{"compound": "TiCo2Sn", "space_group": "P4/mmm, No. 123", "experiment": "TiCo2Sn (Fm-3m): formation enthalpy = -154 kJ/mol (powder, 298 K, high-temperature direct synthesis calorimetry)", "method": "PET-OMat-S (machine-learned potential)", "enthalpy of formation [eV/atom]": -0.23}
{"compound": "NiBi2", "space_group": "Pa-3, No. 205", "method": "MACE-MPA-0 (machine-learned potential)", "enthalpy of formation [eV/atom]": 0.02}